Calculated properties

Within GGA-PBEsol, Au5Ca [F-43m] is found to have a V/N of 19 A^3/atom.

GeSi3 [P3m1] (biaxial ε_∥ = -2.4%, (0001) plane) was studied in PET-OMat-S (machine-learned potential), where its lowest Γ-point phonon frequency excluding acoustic modes (imaginary reported as negative) equals 87.51 cm-1.

NbYO4 [P2/c] (biaxial ε_∥ = +1%, (010) plane) was studied in r2SCAN meta-GGA, where its calculated VBM–CBM gap equals 3.8 eV. Experimentally, unstrained NbYO4 (C2/c) has a band gap of 4.1 eV (powder, absorption edge and luminescence excitation).

Within MACE-MPA-0 (machine-learned potential), Mg2AsI [R3m] (-3% uniaxial strain along [11-20]) is found to have a strain-induced change in total energy of 3.816 meV/atom and a longitudinal stress in uniaxial tension (+) or compression (−) of -1.250 GPa.

Within GGA-PBEsol, NbTa3C4 [Cmmm] is found to have a unit cell dimension a of 6.284 Å, a b-axis lattice constant of 8.876 Å, a lattice constant c of 3.146 Å, a crystallographic density D_x of 12.94 g/cc, an average nearest-neighbor distance ⟨d_NN⟩ of 2.216 Å and a shortest Nb–neighbor distance in the first coordination shell of 2.226 Å.

Within PBE+D3, MgSnO2 [P4/nmm] is found to have a calculated VBM–CBM gap of 1.5 eV.

Within GGA-PBE, TaBiBa2O6 [R-3] is found to have a m_e* of 0.48 m_e.

Within rSCAN, EuAgBi [P63/mmc] (+2% biaxial strain in the (0001) plane) is found to have a maximum local spin moment of 6.556 μB.

Within r2SCAN meta-GGA, WN [P6_3mc] (biaxial ε_∥ = +1%, (0001) plane) is found to have a calculated VBM–CBM gap of 0.0 eV.

Within GGA-PBE, an isolated sheet of PbS is found to have a valence band maximum below the vacuum level of 4.5 eV.

Bi2Au [Fm-3m] was studied in PBE+D3(BJ), where its DOS near E_F (about ±0.2 eV) equals 0.262 states/eV per atom and its Fermi-surface average of v_F equals 12.91 10⁵ m/s.

Within GGA-PBEsol, Bi2CSe [Cm] (using the Bi2CTe cell parameters) is found to have a DOS near E_F (about ±0.2 eV) of 0.160 states/eV per atom and a Fermi-surface average of v_F of 3.640 10⁵ m/s.

Within r²SCAN+D3(BJ), BiAs [P6_3/mmc] (remark: doubtful: it includes the strain energy of another functional's geometry) is found to have an energy per atom referenced to the R3m structure of 135.0 meV/atom.

TaSi2C3 [P3m1] (biaxial ε_∥ = -1%, (0001) plane) was studied in PET-OMat-S (machine-learned potential), where its V/N equals 12 A^3/atom.

A sheet of As was studied in GGA-PBE, where its valence band maximum below the vacuum level equals 4.6 eV.

Within WC, an isolated sheet of WTe2 (biaxial in-plane strain ε = +2%) is found to have a lowest Γ-point phonon frequency excluding acoustic modes (imaginary reported as negative) of 118.8 cm-1.